According to r²SCAN, SrMoNiP₂ [No. 119] has an a of 3.913 Å and a lattice parameter c of 12.14 Å.
According to HSE06, a Sc-on-Sr substitution in monazite-type SrSeO₄ (1 in every 4 substituted) has an a of 6.734 Å, a b-axis length of 7.529 Å, a lattice parameter c of 8.246 Å, a mean distance between the dopant and its 9 nearest neighbours of 2.523 Å and a ΔV_atom/V_atom of -3.101 %.
At the r²SCAN level, MgCd₇Se₃Te₅ [No. 8] shows an a of 14.74 Å, a b-axis length of 9.011 Å and a lattice parameter c of 7.814 Å.
At the r²SCAN level, a W-on-Sc substitution in ScZrRh₂ [No. 123] (1 in every 8 substituted) shows an a of 4.473 Å, a lattice parameter c of 3.398 Å, a mean distance between the dopant and its 8 nearest neighbours of 2.859 Å and a ΔV_atom/V_atom of -0.959 %.
At the r²SCAN level, CaMg₄Pd₂ [No. 136] shows an a of 8.133 Å, a lattice parameter c of 4.448 Å, a ρ_calc of 3.952 g cm⁻³, a mean nearest-neighbour distance of 2.772 Å and a shortest interatomic distance d_min of 2.722 Å.
According to r²SCAN, a W-on-Ga substitution in Ti₂GaN MAX phase (1 in every 8 substituted) has an a of 2.990 Å, a lattice parameter c of 13.36 Å, a mean distance between the dopant and its 12 nearest neighbours of 2.883 Å and a ΔV_atom/V_atom of -0.072 %.
According to PBEsol, PtNiCu2 [I4/mmm] has an a of 3.631 Å and a lattice parameter c of 7.335 Å.
According to r²SCAN, Sc3Te4 [Pbam] has an a of 6.812 Å, a b-axis length of 14.36 Å and a lattice parameter c of 4.155 Å.
According to r²SCAN, a W-on-Cu substitution in tetragonal SrCuO₂ (1 in every 8 substituted) has an a of 3.968 Å, a lattice parameter c of 3.439 Å, a mean distance between the dopant and its 4 nearest neighbours of 1.875 Å and a ΔV_atom/V_atom of 2.890 %.
According to r²SCAN, a S-on-P substitution (site 5 of 5) in Ga₂AlB₂P₅ [No. 8] (20% S-doped) has an a of 11.83 Å, a b-axis length of 3.799 Å, a lattice parameter c of 8.688 Å, a mean distance between the dopant and its 3 nearest neighbours of 2.071 Å and a ΔV_atom/V_atom of 1.756 %.
At the r²SCAN level, β-TaNO [No. 14] shows an a of 4.971 Å, a b-axis length of 5.035 Å, a lattice parameter c of 5.186 Å and a β angle of the conventional unit cell of 99.63 degrees. In the lab, it shows a = 4.967, b = 5.035, c = 5.183 Å (baddeleyite (monoclinic), 300 K, powder XRD, on the paper's own axes).
According to r²SCAN, a Ca-on-Rb substitution in RbKCuAs [No. 11] (1 in every 8 substituted) has an a of 6.065 Å, a b-axis length of 5.820 Å, a lattice parameter c of 6.758 Å, a mean distance between the dopant and its 14 nearest neighbours of 3.588 Å and a ΔV_atom/V_atom of -1.800 %.